DFT results

At the r2SCAN level, tetragonal SrSn2S3 [No. 139] shows a V/N of 25.7 Å³ per atom.

According to VASP (mBJ), Ga2AsP (0.6 µm, 1e15 cm⁻³ doping) (remark: an upper limit) has a base-10 logarithm of the tunnel current density at breakdown of -20 A/cm².

At the DFT code (PBEsol) level, SiO2: α-quartz with 2 N and 1 O added, structure a2410e shows a ΔE vs. initial structure of 0.22 eV.

At the PBEsol level, AlGa2InSb4 with +2% applied strain shows an energy of formation from the binary constituents of 12.7 meV per atom.

According to HSE06, LiRhSe2 [P-3m1] has a calculated E_gap of 1.29 eV.

In the lab, ZrSiS (P4/nmm) shows a volume of 16.95 Å³/atom (diffraction). According to r2SCAN, ZrSiS [P4/nmm] has a V/N of 17.1 Å³ per atom.

At the the study of a defect (r2SCAN, against HSE06's band edges) level, interstitial H in KCu3S2 [P-3m1] shows a defect formation energy (DFE) with E_F at the center of the band gap, under defect-favoring growth conditions of 1.65 eV.

At the r2SCAN level, cubic PaIr3Be [No. 221] shows a net magnetic moment μ of 0.00 Bohr magnetons per atom.

At the r2SCAN level, monoclinic Sr2CuNiN2 [No. 11] shows a mass density of 4.98 g/cm³, an energy above the convex hull of competing phases of 42 meV per atom and an atomization energy per atom of 4.18 eV/atom.

According to r2SCAN, trigonal Sr2Zn2O2SeS [No. 156] has a formation enthalpy of -2.03 eV/atom.

Experimentally, BaAuSb (P63/mmc) has a volume of 30.23 Å³/atom (diffraction). At the r2SCAN+rVV10 level, hexagonal BaAuSb [No. 194] shows a V/N of 30.7 Å³ per atom.

According to r2SCAN, ThBi [Pm-3m] has a mass density of 11.85 g/cm³, an energy above the convex hull of competing phases of 87 meV per atom, an atomization energy per atom of 4.77 eV/atom and a Fermi-level density of states of 0.52 per eV per atom.

According to VASP (PBE, initial state), the H3C-Si-Si-OCH3 dimer structure has a Si 2p CLS (right atom) of 0.59 eV.

At the HSE06, with the vacuum from r2SCAN+rVV10 level, cubic Ag3TaSe4(110) surface [No. 215] shows a HSE06-calculated ionization energy (IE) of 5.20 eV and an electron affinity (EA) from the HSE06 hybrid functional of 2.70 eV.

According to our DFT code (r2SCAN), InSe grown at 300 °C (anion share 1) with Cd at a doping level of 10^15.2 cm⁻³ has a log10 of the hole concentration in cm⁻³ of 15.20, an E_A − E_V of 0.0587 eV and a supersaturation of the dopant of 0.0366 eV.

At the r2SCAN level, orthorhombic Ba2CdF6 [No. 71] shows a net magnetic moment μ of 0.00 Bohr magnetons per atom.

According to r2SCAN, tetragonal NaSrMgAg [No. 129] has a V/N of 31.1 Å³ per atom.

According to rev-vdW-DF2, ZrTe3 [P21/m] has a net magnetic moment μ of 0.00 Bohr magnetons per atom.

According to PBEsol interface lineup with HSE06 bulk band edges including spin-orbit coupling, Y3Si5 on Si, La first, doped to 2.5 × 10²⁰ cm⁻³ has an energy barrier for electrons of 0.521 eV.

In experiments on BaTeO3 (P21/m), the volume is 18.76 Å³/atom (diffraction). According to r2SCAN+rVV10, monoclinic BaTeO3 (barium tellurite) [No. 11] has a V/N of 18.3 Å³ per atom.

According to r2SCAN+rVV10, orthorhombic LiLaSiS4 [No. 40] has a mass density of 3.30 g/cm³, an energy above the convex hull of competing phases of -20 meV per atom and an atomization energy per atom of 4.93 eV/atom.

Experiment gives VS (P63/mmc) a volume of 14.21 Å³/atom (diffraction). At the r2SCAN+rVV10 level, VS [Pmmn] shows a V/N of 15.7 Å³ per atom.

At the r2SCAN level, monoclinic KNdTi2O6 [No. 10] shows a mass density of 4.10 g/cm³.

According to r2SCAN, orthorhombic Li2CaMgF6 [No. 45] has a net magnetic moment μ of 0.00 Bohr magnetons per atom.